First-principles data

formula	space group	case	theory	result	expt.
molybdenum mononitride	P63/mmc, hexagonal	+0.8% uniaxial strain along [0001]	PBEsol	unit-cell parameter a 2.827 angstrom; lattice parameter c 11.40 angstrom; crystal density 9.253 g/cm^3; ⟨dNN⟩ 2.151 angstrom; minimum distance from Mo to its nearest neighbors 2.135 angstrom; maximum first-shell Mo–neighbour separation r_max 2.200 angstrom	unstrained MoN (phase not stated): density 9180 kg/m³
In2Ga2S3Se	P3m1, trigonal	+1.5% biaxial strain in the (0001) plane	PET-MAD-S 1.6+D3(BJ) (machine-learned potential)	cell volume per atom 25 Å³ per atom	-
alpha-lithium aluminate	-	-1.5% uniaxial strain along [0001]	rigid-ion Morse (force field)	cell volume per atom 8 Å³ per atom	unstrained LiAlO2 (P41212): volume 10.43 Å³/atom (345 K, diffraction)
ordered HgS0.5Se0.5	Cm, monoclinic	-1.2% biaxial strain in the (001) plane	LDA	ΔE vs. the undeformed cell 1.536 meV per atom; direction-averaged in-plane stress σip (positive for tension) -0.779 GPa	-